Computed values

According to DFT (PBEsol), zinc-blende AlAs [F-43m] (+3% uniaxial strain along [001]) has a shear modulus (Hill average) of 39.15 GPa, a Young's modulus (Hill average) of 98.76 GPa, an energy relative to the unstrained cell of 4.746 meV/atom, a uniaxial stress, positive in tension of 2.305 GPa and a Poisson's ratio (Hill average) of 0.261. Experimentally, unstrained AlAs (F-43m) has a shear modulus of 44 GPa and a Young's modulus of 116 GPa. Experimentally, unstrained AlAs (zincblende, F-43m) has a Poisson's ratio of 0.3. At the DFT (PBEsol) level, rock-salt MgS [Fm-3m] shows a shear modulus (Hill average) of 54.98 GPa, a Young's modulus (Hill average) of 133.6 GPa, an elastic constant C11 of 153.1 GPa, an elastic constant C12 of 40.54 GPa and an elastic constant C44 of 54.14 GPa. At the DFT (PBEsol) level, NaCl-type NaI shows a shear modulus (Hill average) of 9.14 GPa, a Young's modulus (Hill average) of 23.27 GPa, an elastic constant C11 of 36.07 GPa, an elastic constant C12 of 7.60 GPa and an elastic constant C44 of 6.74 GPa. In experiments on it, the shear modulus is 8.5 GPa (cubic, 293 K, polycrystal average from single-crystal data), the Young's modulus is 22 GPa, the C11 is 30.3 GPa (NaCl type, single crystal, 298 K), the C12 is 9 GPa (single crystal) and the C44 is 7.37 GPa (single crystal, 293 K, ultrasonic). According to PET-OMAD-S (machine-learned potential), HfSnS4 [I-4] has a shear modulus (Hill average) of 7.32 GPa, a Young's modulus (Hill average) of 18.31 GPa, an elastic constant C11 of 19.70 GPa, an elastic constant C12 of 2.79 GPa, an elastic constant C13 of 12.66 GPa and an elastic constant C33 of 25.22 GPa. According to PET-OMAD-S (machine-learned potential), zinc-blende CdS [No. 216] has a shear modulus (Hill average) of 16.51 GPa, a Young's modulus (Hill average) of 45.37 GPa, an elastic constant C11 of 72.12 GPa, an elastic constant C12 of 53.98 GPa, an elastic constant C44 of 24.63 GPa and a Poisson's ratio (Hill average) of 0.374. In the lab, CdS (P63mc) shows a Poisson's ratio of 0.364 (isotropic average of measured elastic constants). In the lab, CdS (hexagonal, P63mc) shows a shear modulus of 15 GPa (293 K, polycrystal average from single-crystal data) and a Young's modulus of 42 GPa (293 K, polycrystal average from single-crystal data). At the DFT (PBEsol) level, rock-salt CaS [No. 225] shows a shear modulus (Hill average) of 42.13 GPa, a Young's modulus (Hill average) of 103.0 GPa, an elastic constant C11 of 139.1 GPa, an elastic constant C12 of 23.12 GPa and an elastic constant C44 of 33.94 GPa. At the PET-OMAD-S (machine-learned potential) level, delafossite CuGaO2 [R-3m] shows a shear modulus (Hill average) of 55.55 GPa, a Young's modulus (Hill average) of 149.6 GPa, an elastic constant C11 of 234.8 GPa, an elastic constant C12 of 87.75 GPa, an elastic constant C13 of 102.2 GPa and an elastic constant C33 of 487.4 GPa. At the PET-OMAD-S (machine-learned potential) level, alpha-Mg3Bi2 [P-3m1] shows a shear modulus (Hill average) of 16.32 GPa, a Young's modulus (Hill average) of 42.95 GPa, an elastic constant C11 of 63.65 GPa, an elastic constant C12 of 33.36 GPa, an elastic constant C13 of 23.52 GPa and an elastic constant C33 of 62.35 GPa. In the lab, Mg3Bi2 (P-3m1) shows a shear modulus of 13.4 GPa (resonant ultrasound spectroscopy) and a Young's modulus of 36 GPa (by resonant ultrasound spectroscopy).